First-principles data

Calculations on Al2In4N3Sb3 (P3m1, trigonal) with PET-OMat-S (machine-learned potential) yield a cell volume per atom of 23.0 Å³ per atom. With PBE, we obtain for Ag3Au3GaSb (R3m) a cell volume per atom of 19.0 Å³ per atom. Calculations on La3O9ScTi2 (P4/mmm, tetragonal) with MACE-MPA-0 (machine-learned potential) yield a cell volume per atom of 12.7 Å³ per atom. Calculations on rutile niobium dioxide (P4_2/mnm, tetragonal) with PBEsol yield a cell volume per atom of 11.6 Å³ per atom. When NbO2 (I41/a) is measured, the volume is 11.68 Å³/atom (diffraction). Calculations on Co3IrRu3 (P3m1, trigonal) (-2% uniaxial deformation along [0001]) with PET-OMat-S (machine-learned potential) yield a cell volume per atom of 12.7 Å³ per atom. With LDA, we obtain for Cd2MgSe6Zn3 (P31m, trigonal) (-1.2% uniaxial deformation along [1-100]) a cell volume per atom of 23.8 Å³ per atom. Calculations on MgNiO2 (R-3m, rhombohedral) with r2SCAN yield a cell volume per atom of 9.1 Å³ per atom. With revPBE+D3(BJ), we obtain for AlAsBiIn (Pm, monoclinic) a cell volume per atom of 29.4 Å³ per atom. Calculations on CoFeNiPt (Pmm2, orthorhombic) (+0.8% uniaxial deformation along [010]) with PBEsol yield a cell volume per atom of 12.0 Å³ per atom. Calculations on Mo3S8W (Imm2, orthorhombic) (under biaxial strain of -1.5% in the (010) plane) with MACE-MPA-0+D3(BJ) (machine-learned potential) yield a cell volume per atom of 17.5 Å³ per atom. With PBEsol, we obtain for Hf2PbS6W2 (P4/mmm, tetragonal) a cell volume per atom of 19.2 Å³ per atom. Calculations on Cd4Hg2S3Se3 (P3m1, trigonal) with PBEsol yield a cell volume per atom of 26.6 Å³ per atom. Calculations on N8Si5Sn (R-3m, rhombohedral) with PET-OMat-S (machine-learned potential) yield a cell volume per atom of 9.3 Å³ per atom. Calculations on Co3FeMnPd3 (Amm2, orthorhombic) with PBEsol yield a cell volume per atom of 12.6 Å³ per atom. Calculations on GaInPSb (P3m1, trigonal) (under biaxial strain of -1.2% in the (0001) plane) with MACE-MPA-0+D3(BJ) (machine-learned potential) yield a cell volume per atom of 26.8 Å³ per atom. Calculations on AlBP2 (P3m1, trigonal) with PET-OMat-S (machine-learned potential) yield a cell volume per atom of 16.1 Å³ per atom.